Calculated properties

[rVV10] monoclinic SnBr2 (tin bromide) (space group C2/m), at p = 6 GPa: calculated smallest valence-to-conduction band gap at the same k-point = 1.509 eV; vs observed: SnBr2 (Pnma) at ambient pressure: band gap = 3.4 eV (powder, 300 K, diffuse reflectance)